{"formula": "AgSi₂As₃", "sg": "No. 9", "xc": "HSE06+D3", "E_form [eV per atom]": 0.01}
{"formula": "MgAl₄SiP₆", "sg": "No. 21", "case": "temperature: 300", "xc": "Boltzmann equation in the hybrid HSE06", "average κL at 300 K (HSE06, BTE) [W/(m K)]": 48.67, "smallest principal value of the HSE06 BTE lattice thermal conductivity tensor at 300 K [W/(m K)]": 42.56, "κL,max/κL,min at 300 K (HSE06, BTE)": 1.22, "mean relative phonon linewidth at 300 K (BTE, HSE06) [%]": 0.36, "off-diagonal fraction κOD/κL at 300 K from phonon Boltzmann transport at the HSE06 level [%]": 0.61}
{"formula": "iridium ditelluride", "sg": "No. 164", "xc": "vdW-DF-cx", "volume [Å3/atom]": 24.0, "experiment": "IrTe2 (C2): volume = 23.77 Å³/atom (100 K, diffraction)"}
{"formula": "MgZnCl4", "sg": "P21/c", "xc": "Boltzmann equation in r2SCAN", "wave-like tunneling fraction of the lattice thermal conductivity at 300 K calculated with r2SCAN [%]": 22, "κL,max/κL,min at 300 K (r2SCAN, BTE)": 1.87, "κ_lat along the lowest-conductivity axis (T = 300 K, BTE, r²SCAN) [W/(m K)]": 0.64, "mean fractional phonon linewidth ⟨Γ/ω⟩ at T = 300 K from r²SCAN [%]": 4.6, "mean κ_lat at T = 300 K obtained by solving the phonon Boltzmann equation with r2SCAN force constants [W/(m K)]": 0.98}
{"formula": "Sc4SbSeBr4", "sg": "P3m1", "xc": "r²SCAN", "bulk modulus K [GPa]": 20}
{"formula": "Sn5TeS4", "sg": "Cmc21", "case": "temperature: 600, bands: hse06, carriers: holes, doping: 19", "xc": "strained cells' stresses (r2SCAN)", "longitudinal (P-wave) modulus fed into AMSET [GPa]": 40}
{"formula": "Ca₄LaO₅", "sg": "No. 87", "xc": "r²SCAN", "E_form [eV per atom]": -3.10}
{"formula": "W7N", "sg": "I4/m", "xc": "r²SCAN", "net spin moment [Bohr magnetons per atom]": 0.00}
{"formula": "Zn₃Be₂S₅", "sg": "No. 4", "case": "(100) surface plane", "xc": "r²SCAN", "E_surf [J/m²]": 0.53}
{"formula": "pyrochlore yttrium dititanate", "sg": "No. 227", "xc": "r2SCAN with the gap of HSE06, with independent particles", "extinction coefficient k of the film at 248 nm": 0.64, "film RI at 248 nm": 3.09}
{"formula": "La6YCd", "sg": "R32", "xc": "r²SCAN", "E_form [eV per atom]": -0.07}
{"formula": "GeSiB₅", "sg": "No. 5", "xc": "HSE", "calculated smallest direct gap [eV]": 2.63}